[an independent-particle absorption spectrum (r²SCAN+rVV10, shifted to G0W0's gap)] Be(OH)F (Pna21), gap: G0W0, wavelength: 157, thickness: 500: calculated optical absorption edge minus bandgap = 0.11 eV, refractive index n (λ = 157 nm) = 1.48, optical anisotropy Δn (157 nm) = 0.036
[r²SCAN+rVV10] CsTi₂Sb₂H (P4/mmm, #123): net magnetic moment μ = 0.00 μ_B/atom
[DFT-HSE06] LiAgZnS₂ (P2/m, #10): calculated minimum direct band gap = 2.50 eV
[r²SCAN+rVV10] CaSiH (R-3m): density ρ = 2.17 g/cm^3, decomposition energy (negative if stable) = 30 meV per atom, cohesive energy = 3.67 eV/atom, density of states at the Fermi level = 0.14 per eV per atom
[DFT-r2SCAN] YGeH (Cmcm, #63): electrical resistivity due to phonon scattering at 300 K in the direction of highest conductivity, calculated with r²SCAN = 18.91 μΩ cm
[DFT-r2SCAN] CaCo₂B₂ (Fddd, #70): density ρ = 5.00 g/cm^3, decomposition energy (negative if stable) = 33 meV per atom, cohesive energy = 5.10 eV/atom, density of states at the Fermi level = 0.20 per eV per atom
[r²SCAN+rVV10] KAlSiTe₄ (I222, #23): density ρ = 4.07 g/cm^3, decomposition energy (negative if stable) = -14 meV per atom, cohesive energy = 3.38 eV/atom
[HSE06+D3] TlHS (P21): volume per atom = 21.4 Å3/atom
[r²SCAN+rVV10, harmonic] OsSb₂Te (P2₁/c, #14), element: Sb: square root of the one-axis MSD of antimony atoms at 298 K from vdW-corrected r²SCAN = 0.069 Å
[DFT-HSE06] KTlCl₂ (I4/mmm, #139): calculated Eg = 3.93 eV
[DFT-r2SCAN] cadmium oxide (Fm-3m, #225): calculated minimum direct band gap = 1.46 eV [observed: smallest direct gap = 2.35 eV (rocksalt, direct optical gap)]
[DFT-PBEsol] Os₂CuAu₂Al₃ (P4/mmm, #123): density ρ = 13.54 g/cm^3, density of states at the Fermi level = 0.42 per eV per atom
[r²SCAN, of the electrons alone, at long wavelengths] potassium nitrate phase II: n = 1.442, optical anisotropy Δn = 0.162 [observed: refractive index = 1.335 (at 589 nm, lower of two listed indices), size of the birefringence = 0.17 (orthorhombic nitre, at 589 nm)]
[DFT-r2SCAN] Ca₉P (P-3m1, #164): heat of formation = -0.30 eV/atom
[a learned potential, harmonic, on a structure that the potential relaxed and DFT didn't] potassium fluoroselenite (Cm, #8): lowest zone-center optical phonon frequency (MLIP, imaginary shown as negative) = 39 cm^-1, highest zone-centre mode wavenumber from an ML force field neglecting LO/TO splitting = 892 cm^-1, lowest phonon frequency at cell-doubling wavevectors from a machine-learning potential (negative if imaginary) = -78 cm^-1, MLIP minimum phonon frequency ω_min (negative if imaginary, otherwise 0) = -78 cm^-1, MLIP maximum phonon frequency = 938 cm^-1
[DFT-HSE06] niobium oxynitride (Pmmn, #59): calculated Eg = 1.95 eV [observed: NbON (P21/c): band gap = 2.1 eV (film)]